Formula	Space group	Functional	Formation energy from the elements [eV atom⁻¹]	expt.
ordered CsAuI0.5Cl2.5	#107	r²SCAN+rVV10	-1.21	-
OsSb2	Pa-3	PBE	0.30	OsSb2 (Pnnm): formation enthalpy -22.2 kJ/mol (powder, high-temperature direct synthesis calorimetry)